In experiments on AlN (P63mc), the shear modulus is 137 GPa (ceramic, 298 K), the Young's modulus is 330 GPa (commercial ceramic), the Poisson's ratio is 0.25 (ceramic, 298 K), the C11 is 410 GPa (wurtzite, 300 K), the C12 is 148.4 GPa (wurtzite) and the C13 is 100 GPa. When wurtzite AlN is calculated with vdW-DF-cx, the orientation-averaged shear modulus G is 120 GPa, the isotropic Young's modulus is 299 GPa, the isotropic Poisson ratio ν is 0.250, the elastic stiffness constant C11 is 378 GPa, the elastic stiffness constant C12 is 135 GPa and the elastic stiffness constant C13 is 104 GPa. Experiment gives Re (P63/mmc) a shear modulus of 180 GPa (polycrystal), a Young's modulus of 462 GPa (hcp), a Poisson's ratio of 0.26 (hexagonal, polycrystal, derived from measured elastic moduli), a C11 of 618.2 GPa (hexagonal, single crystal, 298 K), a C12 of 277 GPa (hexagonal, single crystal, 293 K, ultrasonic) and a C13 of 206 GPa (single crystal, 298 K, adiabatic). We ran RPBE on hcp Re in P63/mmc and found that its orientation-averaged shear modulus G is 169 GPa, its isotropic Young's modulus is 439 GPa, its isotropic Poisson ratio ν is 0.295, its elastic stiffness constant C11 is 597 GPa, its elastic stiffness constant C12 is 263 GPa and its elastic stiffness constant C13 is 208 GPa. When Ta4AlC3 (P63/mmc) is measured, the shear modulus is 132 GPa (β, 413 MAX phase), the Young's modulus is 324 GPa and the Poisson's ratio is 0.23 (β). When Ta4AlC3 MAX phase is calculated with hybrid DFT (HSE06), the orientation-averaged shear modulus G is 163 GPa, the isotropic Young's modulus is 404 GPa, the isotropic Poisson ratio ν is 0.238, the elastic stiffness constant C11 is 502 GPa, the elastic stiffness constant C12 is 146 GPa and the elastic stiffness constant C13 is 142 GPa. Measurements on MgO (Fm-3m) find a shear modulus of 130.3 GPa (rock salt, single crystal, 300 K, Brillouin light scattering with XRD), a Young's modulus of 305 GPa (ceramic), a Poisson's ratio of 0.175 (cubic, polycrystal, 293 K), a C11 of 293 GPa (cubic, single crystal, 298 K) and a C12 of 95.36 GPa (single crystal, 298 K). When MgO in Fm-3m is calculated with DFT-PBEsol, the orientation-averaged shear modulus G is 126 GPa, the isotropic Young's modulus is 298 GPa, the isotropic Poisson ratio ν is 0.185, the elastic stiffness constant C11 is 293 GPa, the elastic stiffness constant C12 is 89.9 GPa and the elastic stiffness constant C13 is 89.9 GPa. When cubic elpasolite Cs2KMnF6 is calculated with r2SCAN+rVV10, the orientation-averaged shear modulus G is 20.2 GPa, the isotropic Young's modulus is 52.5 GPa and the isotropic Poisson ratio ν is 0.298. Experiment gives V3Si (Pm-3n) a Young's modulus of 213 GPa (ultrasonic), a Poisson's ratio of 0.298, a C11 of 233.6 GPa (single crystal, 77 K, ultrasonic) and a C12 of 120.9 GPa (A15, single crystal, 298 K). We ran DFT (r2SCAN) on A15 V3Si in Pm-3n and found that its orientation-averaged shear modulus G is 86.4 GPa, its isotropic Young's modulus is 227 GPa, its isotropic Poisson ratio ν is 0.316, its elastic stiffness constant C11 is 336 GPa, its elastic stiffness constant C12 is 141 GPa and its elastic stiffness constant C13 is 141 GPa. When B2 TmCd is calculated with MS2, the orientation-averaged shear modulus G is 31.3 GPa, the isotropic Young's modulus is 81.6 GPa, the isotropic Poisson ratio ν is 0.302, the elastic stiffness constant C11 is 88.3 GPa, the elastic stiffness constant C12 is 59.0 GPa and the elastic stiffness constant C13 is 59.0 GPa. We ran optB88-vdW on CeCu2Si2 in I4/mmm and found that its orientation-averaged shear modulus G is 70.2 GPa, its isotropic Young's modulus is 174 GPa, its isotropic Poisson ratio ν is 0.238, its elastic stiffness constant C11 is 201 GPa, its elastic stiffness constant C12 is 49.4 GPa and its elastic stiffness constant C13 is 78.6 GPa. In experiments on KMgF3 (Pm-3m), the shear modulus is 48.8 GPa, the Poisson's ratio is 0.233 (cubic perovskite, 293 K, Hill average of single-crystal elastic constants, ultrasonic pulse), the C11 is 138.5 GPa (298 K, ultrasonic pulse superposition) and the C12 is 44.1 GPa (298 K, ultrasonic pulse superposition). We ran HSE06+D3 on perovskite KMgF3 and found that its orientation-averaged shear modulus G is 52.3 GPa, its isotropic Young's modulus is 129 GPa, its isotropic Poisson ratio ν is 0.229, its elastic stiffness constant C11 is 152 GPa, its elastic stiffness constant C12 is 43.0 GPa and its elastic stiffness constant C13 is 43.0 GPa. Experiment gives YAl2 (Fd-3m) a C11 of 171 GPa. When cubic Laves phase YAl2 is calculated with SCAN, the orientation-averaged shear modulus G is 63.7 GPa, the isotropic Young's modulus is 153 GPa, the isotropic Poisson ratio ν is 0.198, the elastic stiffness constant C11 is 184 GPa, the elastic stiffness constant C12 is 34.5 GPa and the elastic stiffness constant C13 is 34.5 GPa. We ran vdW-DF2 on Re2P in Pnma and found that its orientation-averaged shear modulus G is 146 GPa, its isotropic Young's modulus is 362 GPa, its isotropic Poisson ratio ν is 0.237, its elastic stiffness constant C11 is 503 GPa, its elastic stiffness constant C12 is 155 GPa and its elastic stiffness constant C13 is 138 GPa. When skutterudite CoAs3 is calculated with MS2, the orientation-averaged shear modulus G is 98.6 GPa, the isotropic Young's modulus is 233 GPa, the isotropic Poisson ratio ν is 0.182, the elastic stiffness constant C11 is 271 GPa, the elastic stiffness constant C12 is 48.0 GPa and the elastic stiffness constant C13 is 48.0 GPa.